Mn2 Ni3 Sb3 Ti1 in Imm2
functional: r2SCAN+rVV10
magnetization M: 1.00 μB/atom

H2 Se1 Si1 in P21/c
functional: r2SCAN+D4
ρ_calc: 2.75 g/cc
energy above the convex hull of competing phases: 15 meV/atom

B4 Ce1 in P4/mbm, spin-paired calculation
functional: r2SCAN
ρ_calc: 5.80 g/cc
atomization energy per atom: 6.41 eV/atom
DOS at the Fermi level: 0.575 per eV per atom
experiment: B4 Ce1 (P4/mbm): density 5.74 g/cm³ (theoretical density)

Cs1 K1 in P-6m2
functional: PBE
magnetization M: 0.00 μB/atom

Ag1 Bi1 Eu1 in P63mc
functional: r2SCAN
modulus of rigidity: 26 GPa
E-modulus: 65 GPa

Ca1 Co1 Ge1 in Pnma
functional: r2SCAN
maximum local magnetic moment: 1.67 μ_B
Js: 0.00 T
unsigned degree of spin polarisation at EF: 0.0 %
energy change from FM to the most stable non-FM ordering: -82.6 meV per magnetic atom

Co1 O2 Rb1 in I-42d
functional: r2SCAN
ρ_calc: 4.61 g/cc
energy above the convex hull of competing phases: 12 meV/atom
atomization energy per atom: 4.22 eV/atom
experiment: Co1 O2 Rb1 (orthorhombic, Pbca): density 4.46 g/cm³ (powder, directly measured, not X-ray density)

BiTeCl in P63mc
functional: r2SCAN+rVV10
computed direct gap Eg^dir: 1.54 eV
experiment: band gap 0.77 eV (an absorption edge that doping may raise slightly, at 5 K, by infrared transmission, on thin flakes)